orthorhombic Ti5Si (Cmmm) by AM05 -> DOS within ~0.4 eV of EF 1.317 states/eV per atom
hexagonal Ti3InN2 (P6_3/mmc), neutral Ti interstitial (Ti_i), 48-atom supercell by HSE12 -> DOS within ~0.4 eV of EF 0.357 states/eV per atom
orthorhombic Zr3Ti3V4Si6 (Amm2) by DFT (r2SCAN) -> DOS within ~0.4 eV of EF 0.610 states/eV per atom
tetragonal ScPt5Sb (P4/mmm) by LDA (VWN) (remark: doubtful: the average over energy may be far from the value at the Fermi level itself, and can even change the other way) -> DOS within ~0.4 eV of EF 0.259 states/eV per atom
CuAl2-type Fe2B by DFT (PBEsol) -> DOS within ~0.4 eV of EF 0.875 states/eV per atom, spin polarisation near the Fermi level -4.63 %, largest atomic spin magnetic moment 1.691 Bohr magnetons; vs measured: ordered moment = 1.9 μB (tetragonal CuAl2-type, for Fe)
trigonal TiTa4NbC6 (P3m1), neutral missing Ta atom (VTa) (site 3 of 4), 48-atom supercell by DFT (r2SCAN) -> DOS within ~0.4 eV of EF 0.289 states/eV per atom
trigonal Ge4Si5C3 (P3m1), Bi atom occupying a Ge lattice site (BiGe) (site 1 of 4), substitution level 1/12 by DFT (PBEsol) -> DOS within ~0.4 eV of EF 0.148 states/eV per atom
orthorhombic Ru3Rh2CoAl6 (Immm) by HISS -> DOS within ~0.4 eV of EF 0.206 states/eV per atom
hexagonal BaMg6Ag4 (P-6m2) by LDA (VWN) -> DOS within ~0.4 eV of EF 0.542 states/eV per atom
trigonal Co2AlSi2 (P-3m1) by DFT (PBEsol) -> DOS within ~0.4 eV of EF 0.332 states/eV per atom
orthorhombic TiV2Si6 (C222), neutral missing Si atom (Va_Si) (next to 5 Si, 1 Ti and 4 V), 36-atom supercell by DFT (r2SCAN) -> DOS within ~0.4 eV of EF 0.430 states/eV per atom
tetragonal HfTi2C2N (I4mm), neutral interstitial H (H_i), 30-atom supercell by optPBE-vdW -> DOS within ~0.4 eV of EF 0.279 states/eV per atom
tetragonal V4GaSi (P4/mmm) by DFT (r2SCAN) -> DOS within ~0.4 eV of EF 0.731 states/eV per atom
Cu9ZnGa2 (P4/mmm), neutral Zn-on-Cu antisite (site 1 of 4), 48-atom cell by r²SCAN+rVV10 -> DOS within ~0.4 eV of EF 0.274 states/eV per atom
Mg5Si3 (Fmmm), Ge substituting for Si (5-fold site), 1 in 12 by hybrid DFT (HSE06) -> DOS within ~0.4 eV of EF 0.245 states/eV per atom
hexagonal Ba2Au2SnAs (P-6m2) by r²SCAN+SOC (remark: doubtful) -> DOS within ~0.4 eV of EF 0.430 states/eV per atom
Ti4N2PSb (P-6m2), neutral Sb vacancy, 32-atom cell by optB88-vdW -> DOS within ~0.4 eV of EF 0.567 states/eV per atom
orthorhombic NiGe (010) (Pnma), d_slab = 6.9 Å by DFT (r2SCAN) -> DOS within ~0.4 eV of EF 0.493 states/eV per atom
Hf4VC5 (I4/mmm), neutral Hf vacancy (site 2 of 2), 50-atom cell by hybrid DFT (HSE06) -> DOS within ~0.4 eV of EF 0.219 states/eV per atom
tetragonal YRu4P2 (P4_2/mnm) by r²SCAN-L -> DOS within ~0.4 eV of EF 0.768 states/eV per atom
monoclinic WSe3 (P2_1/m) by mBEEF -> DOS within ~0.4 eV of EF 0.352 states/eV per atom
U2AsN2 (P-3m1), Si substituting for As, 16.7% Si by DFT (PBEsol) -> DOS within ~0.4 eV of EF 1.676 states/eV per atom, spin polarisation near the Fermi level 53.47 %, cell spin magnetic moment 15.18 Bohr magnetons, largest atomic spin magnetic moment 1.020 Bohr magnetons
orthorhombic Mo3VS4Te4 (Imm2) by hybrid DFT (HSE06) -> DOS within ~0.4 eV of EF 0.273 states/eV per atom
tetragonal Co3Ni4 (I4/mmm), Ag atom occupying a Ni lattice site (AgNi) (site 2 of 2), 12.5% Ag-doped by DFT (PBEsol) -> DOS within ~0.4 eV of EF 1.160 states/eV per atom, spin polarisation near the Fermi level -65.10 %, cell spin magnetic moment 14.23 Bohr magnetons, largest atomic spin magnetic moment 1.740 Bohr magnetons